DFT results

* ZrSc$_{2}$Al$_{9}$ (P-3m1, No. 164): PET-OMAD-S (machine-learned potential) G$_{Hill}$ 61.31 GPa, Young's modulus E in the Hill approximation 149.1 GPa, ω$_{max}$(Γ) of the simulation cell 330.6 cm-1, excess enthalpy over a mechanical mixture of Pm-3m ScAl$_{3}$ and Pm-3m ZrAl$_{3}$ -7.231 meV/atom, Poisson's ratio (Hill) 0.216, aggregate compressional wave velocity V$_{P}$ 6.976 km s⁻¹
* W2RhCuAl8 (P312): r²SCAN phonon contribution to the basal-plane electrical resistivity at 300 K 89.22 μΩ-cm, c-axis electron-phonon resistivity at 300 K 84.04 μΩ-cm, e-ph coupling constant 0.558, conduction-electron mean free path at 300 K 4.479 nm
* Ba2CrSbO6 (Fm-3m), +0.75% biaxial strain in the (111) plane: HSE06 (remark: without LO-TO splitting) ω$_{max}$(Γ) 751 cm-1
* BaSrNiGa (R3m, No. 160), pressurized to 2 GPa: HSE03 N(E) within ~0.2 eV of E$_{F}$ 0.933 states/eV per atom, Fermi velocity averaged over the Fermi surface 3.304 10⁵ m/s
* ordered LiCdP$_{0.5}$Sb$_{0.5}$ (R3m, No. 160): r²SCAN (remark: without LO-TO splitting) ω$_{max}$(Γ) 305 cm-1
* ordered CsFe$_{2}$Se$_{1.5}$S$_{0.5}$ (Amm2, No. 38): HSE06 formation energy per atom 0.05 eV/atom
* CsKSb2SSe3 (P1): r²SCAN electron effective mass 0.59 m0
* ordered MgZnSn$_{0.5}$Ge$_{0.5}$O$_{4}$ (C2/m, No. 12): LDA (remark: doubtful: it includes the strain energy of another functional's geometry) formation energy per atom -2.30 eV/atom
* TaW2Mo (Imm2): HSE06 (remark: doubtful: differences from other cells or methods may come from unequal k-meshes, smearings or other settings) lowest Γ-point phonon frequency excluding acoustic modes (imaginary reported as negative) 154.1 cm-1
* KLiPdF$_{6}$ (P312, No. 149): SevenNet-0 (machine-learned potential) lowest Γ-point phonon frequency excluding acoustic modes (imaginary reported as negative) 82.68 cm-1
* YTiCu (P4/nmm, No. 129): HSE06 formation energy per atom -0.04 eV/atom
* 2H-tungsten diselenide: HSE06+D3(BJ) theoretical lowest direct bandgap 1.939 eV; vs experiment: smallest direct gap = 1.69 eV (0 K, reflectance of the A exciton)
* BaSbO$_{3}$ (R-3, No. 148): r²SCAN lowest Γ-point phonon frequency excluding acoustic modes (imaginary reported as negative) 17.67 cm-1
* Ti$_{2}$V (P-3m1, No. 164): SCAN (remark: doubtful: it includes the strain energy of another functional's geometry) formation energy per atom 0.12 eV/atom
* Ga3Al2BAs6 (P3m1), +1.6% biaxial strain in the (0001) plane: LDA strain energy per atom 5.584 meV/atom, mean in-plane stress (negative in compression) 2.624 GPa
* GeTe (P3m1): optB86b-vdW V/N 30.3 Å³/atom; vs experiment: GeTe (Fm-3m): volume = 27.16 Å³/atom (diffraction)
* CaAgZnSi2 (I-4m2), -1.5% biaxial strain in the (001) plane: GGA-PBEsol lowest Γ-point phonon frequency excluding acoustic modes (imaginary reported as negative) 98.33 cm-1
* LaPtSn (P-6m2, No. 187), (11-20) biaxial strain, ε = -3.6%: WC N(E) within ~0.2 eV of E$_{F}$ 0.471 states/eV per atom, Fermi velocity averaged over the Fermi surface 4.483 10⁵ m/s
* Ba$_{3}$PtN (Pm-3m, No. 221): PET-OMAD-S (machine-learned potential) (remark: without LO-TO splitting) ω$_{max}$(Γ) 127 cm-1
* ordered AlP$_{0.5}$As$_{0.5}$ (P3m1, No. 156), -1.5% [0001] uniaxial strain: DD-r2SCANH theoretical lowest direct bandgap 2.921 eV
* kesterite silver zinc tin sulfide: r2SCAN+SOC (remark: doubtful: it includes the strain energy of another functional's geometry) formation energy per atom -0.52 eV/atom
* Ba$_{2}$MnTeO$_{6}$ (Fm-3m, No. 225), (001) biaxial strain, ε = -0.75%: PBEsol+DMFT (remark: not the ground state) largest long-lived d-shell local moment in the paramagnetic state 4.800 μ_B, highest instantaneous on-site magnetic moment of the d electrons 4.821 μ_B
* Ti$_{4}$SiCN$_{2}$ (Pmm2, No. 25): rMS-RPBEl (remark: doubtful: the average over energy may be far from the value at the Fermi level itself, and can even change the other way) N(E) within ~0.2 eV of E$_{F}$ 0.413 states/eV per atom
* TaVNbRu (P4mm), on the lattice of TaVMoRu: HSE06 N(E) within ~0.2 eV of E$_{F}$ 0.405 states/eV per atom, Fermi velocity averaged over the Fermi surface 5.753 10⁵ m/s